First-principles data

tetragonal barium yttrium tantalate; DFT (PBEsol); computed direct gap Eg,dir 3.640 eV [experimental value: Ba2YTaO6 (Fm-3m): band gap 4.6 eV (powder, diffuse reflectance)]
Na2CrSnI6 (R3); PBEsol+SOC; net spin moment 0.40 μB/atom
Ga3AlN3As (R3m); HSE06 hybrid DFT (remark: doubtful: it includes the strain energy of another functional's geometry); formation energy per atom -0.38 eV/atom
TiSi2C3 (P3m1); TM (remark: doubtful); average electron effective mass 0.84 mₑ
SbGa3P4 (P3m1); HSE06 hybrid DFT; formation energy per atom -0.19 eV/atom
Mg2AsPS6 (R3); DD-PBE0; computed direct gap Eg,dir 3.424 eV
B7N2P4As (R3m); AM05 (remark: doubtful: it includes the strain energy of another functional's geometry); formation energy per atom -0.26 eV/atom
TaNbTi2C3 (R3m), in the unit cell of TaNbW2C3; WC; mean density of states in a window of roughly ±0.2 eV centred on EF 0.480 states/eV per atom
Ag2LiRhH6 (P-3m1); r2SCAN+D3(BJ)-ATM; harmonic average of the effective mass of holes over crystal directions 0.506 mₑ; ω_max(Γ) of the simulation cell 1822 1/cm
CdZnS2 (P-4m2), uniaxially strained by -0.8% along [001]; MS1; total energy per atom referenced to zero strain 0.136 meV/atom; longitudinal stress in uniaxial tension (+) or compression (−) -0.190 GPa
ScAlN2 (P-4m2), at a pressure of 6 GPa; r2SCAN meta-GGA; frequency of the lowest Γ-point optical mode (negative values denote imaginary frequencies) 279.1 1/cm; mean κ_lat (T = 300 K) 97.20 W/mK; lattice thermal conductivity perpendicular to the c axis at 300 K 114.8 W/mK; c-axis κ_lat at 300 K 62.09 W/mK; average lattice thermal conductivity of the isotopically pure crystal at 300 K 97.28 W/mK
ullmannite-type IrSbSe; DD-r2SCANH; computed E_gap 1.75 eV